Compound; Space group; Case; Functional; Result; observed
ThMn2Ni2Cu; P6/mmm, No. 191; -; DFT (PBE); net magnetic moment μ 1.14 Bohr magnetons per atom; -
MgCdPt2O6; R3; -; hybrid DFT (HSE06); calculated smallest direct band-gap energy Eg,dir 3.46 eV; -
matlockite-type bismuth(III) oxybromide; -; -; DFT (r2SCAN); "density 7.70 g/cc; decomposition energy (negative if stable) -69 meV/atom; crystal binding energy relative to isolated atoms 3.37 eV atom⁻¹"; density 8.082 g/cm³ (tetragonal, 288 K)
CaCdO2; I41/amd; (001) surface, against: water; band alignment (HSE06, as a correction to r²SCAN); "energy difference EC − E(H⁺/H₂) at pH 7 (HSE06, vacuum scale) 1.73 eV; HSE06 driving force for water oxidation at pH 7 -0.40 eV; limiting driving force for water splitting at pH 7 (HSE06) -0.40 eV"; -
RbVCl3; P6_3/mmc, No. 194; -; DFT (r2SCAN); magnetic polarization (J = μ_0M) from r2SCAN 0.00 T; -
gallium sesquitelluride; Cc, No. 9; -; DFT (r2SCAN); incompressibility 27 GPa; -
SrIrSi3; I4mm; -; DFT (PBE); "density 6.55 g/cc; decomposition energy (negative if stable) -49 meV/atom; crystal binding energy relative to isolated atoms 5.13 eV atom⁻¹; electronic density of states at the Fermi level N(EF) 0.36 per eV per atom"; -
ScMoC2; P-6m2, No. 187; -; DFT (r2SCAN); enthalpy of formation -0.39 eV atom⁻¹; -
Mn2Rh3Ge; P-3m1, No. 164; pair: Ge Mn; PET-OMATPES, in a cluster expansion on structures that the potential relaxed and DFT didn't; ordering energy from an MLIP-based cluster expansion 21 meV/atom; -
YSc2Te2Br5; P-1, No. 2; -; r²SCAN+D4; volume 34.5 Å³/atom; -
Fe3NiAs2; P4mm, No. 99; -; DFT (r2SCAN); enthalpy of formation -0.07 eV atom⁻¹; -
Pb2MgF6; P-3m1, No. 164; -; hybrid DFT (HSE06); "calculated smallest direct band-gap energy Eg,dir 6.23 eV; density 7.68 g/cc; decomposition energy (negative if stable) 88 meV/atom"; -
MnGaGe; P4/nmm, No. 129; -; r²SCAN+rVV10; "density 7.10 g/cc; decomposition energy (negative if stable) 37 meV/atom; crystal binding energy relative to isolated atoms 3.65 eV atom⁻¹; electronic density of states at the Fermi level N(EF) 0.56 per eV per atom"; -
Mn7O12; P-1, No. 2; -; r²SCAN+U; enthalpy of formation -1.92 eV atom⁻¹; -
YZrSb; I4/mmm, No. 139; -; DFT (r2SCAN); calculated VBM–CBM gap 0.00 eV; -
Fe3Al2Si3; P-1; -; hybrid DFT (HSE06); calculated VBM–CBM gap 1.00 eV; band gap 0.18 eV (polycrystal, Arrhenius plot of resistivity)